Computed values

r²SCAN gives a (101) slab of Ti2Cu3 (I4/mmm) (terminated by half a layer of Cu, with Ti beneath) a work function of 4.01 eV.
r²SCAN predicts that a random alloy of Ag1.5Cu0.5CdGeS4 (Pmn21) has a mixing energy of 6.9 meV/atom, an interaction parameter of 0.148 eV per shared site, a density of 4.76 g/cm³ and a volume above Vegard's law of -0.2 %.
r2SCAN with HSE06 band edges predicts that Cr on Sn's site in TiSnO4 (I41md) (in the growth that favours it most) has a formation energy with Fermi level in mid gap of 0.26 eV.
r²SCAN gives a (100) slab of ordered inverse spinel dimagnesium titanate (terminated by half a layer of O, with 2 Mg beneath, from the bulk band edges) an electron affinity of 1.99 eV.
r²SCAN predicts that Ba2Ca(BO3)2 (C2/m) has a volume of 13.8 Å³/atom. In the lab, it shows a volume of 13.76 Å³/atom (diffraction).
r2SCAN+rVV10 predicts that a (100) slab of AuCrTe4 (P2/m) (Te-terminated, with Te and AuCr beneath) has an outer atoms move out from slab middle (Te) of 0.04 Å.
HSE06 gives an O atom occupying a N lattice site in β-trisilicon tetranitride (remark: shallow levels aren't counted) a highest stable charge of 1 e.
r2SCAN with HSE06 band edges gives a Th vacancy defect in Th2S5 (Pbcn) (under the most favorable growth conditions for the defect) (remark: further charges may be stable) a formation energy with Fermi level at valence band top (charge -2) of 4.25 eV and a formation energy with Fermi level at valence band top (charge -4) of 5.97 eV.
r²SCAN predicts that a (10-11) slab of MnCo3 (P-6m2) (Co-terminated, with Mn beneath) has a work function of 4.30 eV.
r²SCAN predicts that a random alloy of MnIr0.25Rh0.75 (Pm-3m) has a mean nearest neighbour distances (Mn–Ir) of 2.63 Å and a mean nearest neighbour distances (Mn–Rh) of 2.63 Å.
r2SCAN+rVV10 with HSE06 band edges predicts that a C vacancy defect in caesium selenocyanate (CsSeCN) (Pnma) (at the chemical potentials of the host's decomposition phases) has a formation energy with Fermi level in mid gap of 1.83 eV.
HSE06 gives a Hf atom occupying a Ge lattice site paired with an Y atom occupying a Ge lattice site in alpha-quartz germanium(IV) oxide (P3121) (remark: Hf_Ge–Y_Ge(-1) is lower with its parts further apart) a net spin moment (charge -1) of 0 μB.
r2SCAN+rVV10 with HSE06 band edges predicts that a H vacancy defect in C6H4Ag2N8 (Pna21) (Wyckoff position 4a at (0.15, 0.78, 0.26), chemical potentials set by the host's decomposition phases) has a formation energy with Fermi level at valence band top (charge +1) of 1.48 eV, a formation energy with Fermi level at valence band top (charge 0) of 1.94 eV and a formation energy with Fermi level at valence band top (charge -1) of 3.35 eV.
HSE06 predicts that a Li atom occupying a Ca lattice site in BaCaZnP2 (Cmc21) has a transition level above valence band (0/-1) of 0.03 eV and a transition level below conduction band (0/-1) of 1.17 eV.
r²SCAN gives a (021) slab of Nb5B6 (Cmmm) (terminated by half a layer of Nb, with B beneath and, on the other side, terminated by half a layer of Nb, with Nb, Nb, Nb and Nb beneath) a mean surface energy of 3.80 J/m² and a mean tensile surface stress averaged over directions of 2.5 N/m.
r²SCAN gives zinc-blende ZnO a formation energy of -1.63 eV/atom. As measured, ZnO (zincite, P63mc) has a formation enthalpy of -348.3 kJ/mol (298 K).